Computed values

formula  space group  case  measured  functional  remark  top optical phonon [cm⁻¹]
rhombohedral Zn2Sc3InO8  R-3m, no. 166  on the lattice of Zn2Al3InO8  -  r2SCAN+D3(BJ)-ATM  without LO-TO splitting  793
trigonal Mg2Hf4CN  P-3m1, no. 164  -  -  DFT (PBEsol)  without LO-TO splitting  612
monoclinic Ca2MgN2  C2/m, no. 12  -  -  DFT (PBEsol)  without LO-TO splitting  558
orthorhombic NbVO5  Ama2, no. 40  +2.4% biaxial strain in the (001) plane  -  r2SCAN meta-GGA  without LO-TO splitting  1047
tetragonal GaAl2P2As  I-4m2, no. 119  -  -  PBEsol+D3  without LO-TO splitting  444
RaMgPH  P3m1  -1% biaxial strain in the (0001) plane  -  r2SCAN+D3(BJ)  without LO-TO splitting  1053
orthorhombic TaW3Ru2  Cmm2, no. 35  -  -  PET-MAD-S 1.6 (machine-learned potential)  without LO-TO splitting  205
monoclinic InAl3As3P  Pm, no. 6  -  -  PET-MAD-S 1.6 (machine-learned potential)  without LO-TO splitting  389
monoclinic diindium trioxide  C2/m, no. 12  -  In2O3 (cubic bixbyite, Ia-3): highest zone-centre phonon = 628 cm⁻¹ (powder, 300 K, Raman scattering)  r2SCAN meta-GGA  without LO-TO splitting  647
tetragonal InAl2P3  I-4m2, no. 119  at 4 GPa  -  r2SCAN meta-GGA  without LO-TO splitting  458
tetragonal WCo3Al2  P4/mmm, no. 123  -  -  r2SCAN meta-GGA  without LO-TO splitting  406
monoclinic Ba2CaPbS4  P2/m, no. 10  -  -  PET-OMat-S (machine-learned potential)  without LO-TO splitting  235
orthorhombic SrAl2S2Se2  Cccm, no. 66  -  -  r2SCAN meta-GGA  without LO-TO splitting  485
orthorhombic LaYPt2  Amm2, no. 38  -  -  SevenNet-0 (machine-learned potential)  without LO-TO splitting  122
orthorhombic V9Ti2Re  Cmmm, no. 65  -  -  DFT (PBEsol)  without LO-TO splitting  275
Cu7Si  Fm-3m  -1% uniaxial strain along [110]  -  PET-OMAD-S (machine-learned potential)  without LO-TO splitting  284
LaAuSn  P63mc  -  -  PET-OMat-S (machine-learned potential)  without LO-TO splitting  146
BaSrAg4  Immm  on the lattice of BaSrCu4  -  DFT (PBEsol)  without LO-TO splitting  259
tetragonal CaGeN  P4/nmm, no. 129  -  -  MACE-MPA-0 (machine-learned potential)  without LO-TO splitting  742
NbRuZn2  P4/mmm  -  -  DFT (PBEsol)  without LO-TO splitting  266
cubic Ru3Si  Fm-3m, no. 225  -  -  DFT (PBEsol)  without LO-TO splitting  246
rhombohedral Ba2LaTaO6  R-3, no. 148  -3% biaxial strain in the (0001) plane, other dimensions held  -  r2SCAN meta-GGA  without LO-TO splitting  846
MgPt6Ag  Fm-3m  -  -  EAM (force field)  without LO-TO splitting  401
hexagonal ruthenium monoboride  P-6m2, no. 187  +2.4% biaxial strain in the (11-20) plane  -  DFT (PBEsol)  without LO-TO splitting  520